pyrochlore TaAgO3 (Fd-3m), biaxially strained by +1.2% in the (110) plane by MACE-MPA-0 (machine-learned potential) => V/N 14.9 Å^3/atom [experimental value: unstrained TaAgO3 (R3c): volume = 12.10 Å³/atom (diffraction)]
TlAgSe (Pnma) by LDA => computed smallest valence-to-conduction band gap at the same k-point 0.508 eV
1T-RhTe2 (P-3m1) by optB88-vdW (remark: doubtful: it includes the strain energy of another functional's geometry) => E_f -0.31 eV/atom
Sn4Pt (Ccce), biaxially strained by -1.2% in the (001) plane by rSCAN => mean density of states in a window of roughly ±0.2 eV centred on EF 0.299 states/eV per atom
Ir2W3Ti3 (Pmm2), under biaxial strain of +2.4% in the (001) plane, other dimensions fixed by MACE-MPA-0 (machine-learned potential) => E_strained − E_unstrained 30.23 meV per atom, ⟨σ∥⟩ (tension positive) 11.85 GPa
Ru3Sr2BaO9 (P4/mmm), biaxially strained by -0.8% in the (100) plane by GGA-PBEsol => computed band gap 0.00 eV
Fe6CoPt (P4/mmm), -1% uniaxial strain along [110] by GGA-PBE => net magnetic moment μ 2.29 μ_B/atom
ZnMgO2 (P3m1), at a pressure of 2.5 GPa by GGA-PBEsol => lowest Γ-point phonon frequency excluding acoustic modes (imaginary reported as negative) 130.3 cm^-1, average ε∞ 3.777, orientationally averaged refractive index in the long-wavelength limit 1.944
Sn5S4Se (Immm), biaxially strained by -1% in the (001) plane by LDA => E_strained − E_unstrained 1.809 meV per atom, ⟨σ∥⟩ (tension positive) -1.247 GPa
Al2Cu4Pt (R3m), uniaxial strain ε = -1.6% along [0001] by GGA-PBE => mean density of states in a window of roughly ±0.2 eV centred on EF 0.327 states/eV per atom, E_strained − E_unstrained 2.088 meV per atom, σ (uniaxial, tension positive) -3.361 GPa
Ni3Pt2CoFe2 (Pmm2) by GGA-PBE => net magnetic moment μ 1.29 μ_B/atom
In2TeS (Ama2) by PET-OMat-S (machine-learned potential) => E_f -0.36 eV/atom
BiSbSe3 (Cc) by GGA-PBEsol (remark: doubtful: the gap is so narrow that the bands may be inverted) => reciprocal of the direction-averaged inverse hole effective mass 0.510 m₀
w-BN by PW91 => lowest Γ-point phonon frequency excluding acoustic modes (imaginary reported as negative) 471.5 cm^-1
In3Ga3As5Sb (Pm) by GGA-PBE => bulk modulus B 51 GPa
Au3KS2 (C2/m), under biaxial strain of -2.25% in the (001) plane, other dimensions fixed by GGA-PBE => mean nearest-neighbor separation 2.468 angstrom, shortest K–neighbor distance in the first coordination shell 3.182 angstrom, maximum distance from K to its first-shell neighbors 3.542 angstrom
kesterite SnZnCu2S4, uniaxial strain ε = -1.5% along [001] by SevenNet-0 (machine-learned potential) => V/N 20.3 Å^3/atom [experimental value: unstrained SnZnCu2S4 (I-4): volume = 20.02 Å³/atom (293 K, diffraction)]
VS2 (P-3m1) by GGA-PBEsol => mean density of states in a window of roughly ±0.2 eV centred on EF 0.677 states/eV per atom, ⟨vF⟩ 3.470 10⁵ m/s
InGaNAs (R3m), at a pressure of 4 GPa by PBE+rVV10L => mean density of states in a window of roughly ±0.2 eV centred on EF 0.244 states/eV per atom
hexagonal La2O2S (P-3m1), -1.2% biaxial strain in the (10-10) plane by HSE06@PBE => computed band gap 4.42 eV
Mn3CrO8 (C2/m), uniaxial strain ε = +1.6% along [001] by GGA-PBE => cell length a 8.765 angstrom, lattice parameter b 5.759 angstrom, length of lattice vector c 4.502 angstrom, mass density 5.039 g/cm3, mean nearest-neighbor separation 1.893 angstrom, shortest Cr–neighbor distance in the first coordination shell 1.901 angstrom
MoW2O9 (Cmmm), uniaxial strain ε = -2.4% along [010] by GGA-PBE => computed band gap 0.20 eV
WC-type VN (P-6m2) by r²SCAN (remark: without LO-TO splitting) => highest optical phonon frequency at Γ 601 cm^-1
hexagonal CdTe by PET-OMAD-S (machine-learned potential) => bulk modulus B 41 GPa [experimental value: CdTe (4-coordinated): bulk modulus = 42 GPa]
NbTaO5 (Cmcm), at a pressure of 4 GPa by GGA-PBE (remark: doubtful) => reciprocal of the direction-averaged inverse hole effective mass 1.723 m₀
SnZrPb2O6 (I4/m) by r²SCAN => reciprocal of the direction-averaged inverse hole effective mass 0.861 m₀
AlGaMo4C2 (P-6m2) by optB88-vdW (remark: doubtful: it includes the strain energy of another functional's geometry) => E_f -0.16 eV/atom
half-Heusler FeTaSb by SevenNet-l3i5 (machine-learned potential) => E_f -0.28 eV/atom
Na2PbTiO4 (I-4m2) by GGA-PBE => mass density 5.556 g/cm3, mean nearest-neighbor separation 2.148 angstrom, cell length a 4.474 angstrom, length of lattice vector c 10.90 angstrom, average nearest-neighbor distance at the 4-coordinate Na site 2.311 angstrom
Nb2PbBaO6 (Fm-3m) by MACE-MPA-0 (machine-learned potential) => vL (polycrystal) 5.748 km/s, isotropic aggregate VS 2.776 km/s, ΘD (elastic) 383.7 K
aurostibite (AuSb2) by MACE-MPA-0 (machine-learned potential) (remark: without LO-TO splitting) => highest optical phonon frequency at Γ 154 cm^-1
Hg2GeSe4 (I-4), +1.5% biaxial strain in the (100) plane by LDA => V/N 25.5 Å^3/atom [experimental value: unstrained Hg2GeSe4 (I-4): volume = 25.93 Å³/atom (diffraction)]